Simulation summary

[LDA] NbMoS4 (P-6m2) (remark: doubtful: it includes the strain energy of another functional's geometry): E_f = -1.16 eV atom⁻¹
[rVV10] ordered GaTe0.5Se0.5 (P-6m2) (remark: doubtful): elastic constant C44 = 10.27 GPa, Poisson's ratio (Voigt–Reuss–Hill average) = 0.259
[MACE-MPA-0 (machine-learned potential)] ordered AlTa0.5Nb0.5O4 (P2): E_f = -3.00 eV atom⁻¹
[PBE] Hf4TiC5 (R-3m): E_f = -0.96 eV atom⁻¹
[PBE0] BaPbTiSnO6 (P42/mmc) (remark: doubtful: it includes the strain energy of another functional's geometry): ΔE vs. F-43m order = 0.271 meV per atom
[HSE06@PBE] BiSb5Te9, sheet, +2% uniaxial strain along a shortest lattice vector, other dimensions held: calculated energy band gap = 0.94 eV
[HSEsol] ScNbO4 (P-4m2): calculated minimum direct energy gap = 3.497 eV [observed: ScNbO4 (monoclinic wolframite-type, P2/c): band gap 4.8 eV (powder, UV-vis diffuse reflectance)]
[MACE-MPA-0 (machine-learned potential)] ordered Cd0.5Zn0.5Te (P3m1), at 6 GPa: volume per atom = 29.6 Å3/atom
[HSE06@PBE] α-MgH2 (P42/mnm): calculated energy band gap = 4.85 eV
[PBE] hexagonal GdCu5, biaxial ε∥ = +2%, (0001) plane: calculated energy band gap = 0.00 eV
[r2SCAN] WV2 (Fd-3m): Poisson's ratio (Voigt–Reuss–Hill average) = 0.322, isotropic aggregate VP = 5.831 km/s, polycrystalline transverse sound velocity = 2.991 km/s, elastic Debye temperature θD = 413.2 K
[PBEsol] HfVS4, atomically thin sheet, -0.8% in-plane uniaxial strain perpendicular to the shortest lattice vector: unit-cell parameter a = 3.395 Å, unit-cell edge length b = 5.843 Å, average nearest-neighbor distance = 2.399 Å, vertical distance between the top and bottom atoms = 2.972 Å, shortest bond length from S to its first coordination sphere = 2.379 Å, maximum first-shell S–neighbour separation r_max = 2.494 Å
[SevenNet-0 (machine-learned potential)] SrPbTi2O6 (Fm-3m): GH = 91.58 GPa, polycrystalline Young's modulus (Hill) = 232.1 GPa, elastic constant C11 = 286.0 GPa, elastic constant C12 = 106.0 GPa, elastic constant C44 = 92.64 GPa, Poisson's ratio (Voigt–Reuss–Hill average) = 0.267
[PBE] cubic SrTiO3 (Pm-3m): Poisson's ratio (Voigt–Reuss–Hill average) = 0.235, isotropic aggregate VP = 7.929 km/s, polycrystalline transverse sound velocity = 4.670 km/s, elastic Debye temperature θD = 668.9 K [observed: Poisson's ratio 0.226 (perovskite, cubic, 298 K, Hill average of single-crystal constants, ultrasonic pulse), longitudinal speed of sound 8.03 km/s (perovskite, isotropic aggregate), transverse speed of sound 4.778 km/s (perovskite, cubic, 298 K, Hill average of single-crystal constants, ultrasonic pulse), Debye temperature 689.6 K (perovskite, cubic, 298 K, from elastic constants, Hill average of single-crystal constants, ultrasonic pulse)]
[PBEsol] CuTiO2 (R-3m): volume per atom = 11.0 Å3/atom
[r²SCAN+D3(BJ)] AlB3N3P (Pmm2): unit-cell parameter a = 2.790 Å, unit-cell edge length b = 6.509 Å, unit-cell parameter c = 5.006 Å, density = 2.418 g/cc, average nearest-neighbor distance = 1.542 Å
[PBE] C40 chromium disilicide, under uniaxial strain of -1.2% in the [0001] direction (remark: without LO-TO splitting): highest phonon wavenumber at q = 0 (without LO–TO splitting) = 476 cm-1 [observed: unstrained CrSi2 (P6422): highest zone-centre phonon 456 cm⁻¹ (single crystal, 295 K, circularly polarised Raman)]
[PBE+D3(BJ)] MoReS2Te2 (Pm): unit-cell parameter a = 5.790 Å, unit-cell edge length b = 3.242 Å, unit-cell parameter c = 13.30 Å, density = 8.022 g/cc, average nearest-neighbor distance = 2.491 Å, cell angle beta (conventional cell) = 93.87 deg
[PET-OMat-S (machine-learned potential)] NaGaSe2 (I4/mcm): GH = 9.44 GPa, polycrystalline Young's modulus (Hill) = 25.22 GPa, Poisson's ratio (Voigt–Reuss–Hill average) = 0.336, isotropic aggregate VP = 2.964 km/s, polycrystalline transverse sound velocity = 1.474 km/s, elastic Debye temperature θD = 170.9 K
[r2SCAN] tungsten (W) (Im-3m): volume per atom = 15.9 Å3/atom [observed: volume 15.85 Å³/atom (298 K, diffraction)]
[PET-MAD-S 1.6 (machine-learned potential)] GaY2BAs4 (Pm): lowest zone-centre optic mode frequency (negative when imaginary) = 56.98 cm-1
[r2SCAN] W4CoNi (R-3m), at 9 GPa: net spin moment = 0.26 Bohr magnetons per atom
[PBE] Cd2BeS2Se (P3m1): E_f = -0.57 eV atom⁻¹
[PET-OMAD-S (machine-learned potential)] Sr2TiRuO6 (P4/mmm), biaxial ε∥ = +0.75%, (001) plane: strain-induced change in total energy = 1.376 meV per atom, mean in-plane stress (negative in compression) = 2.470 GPa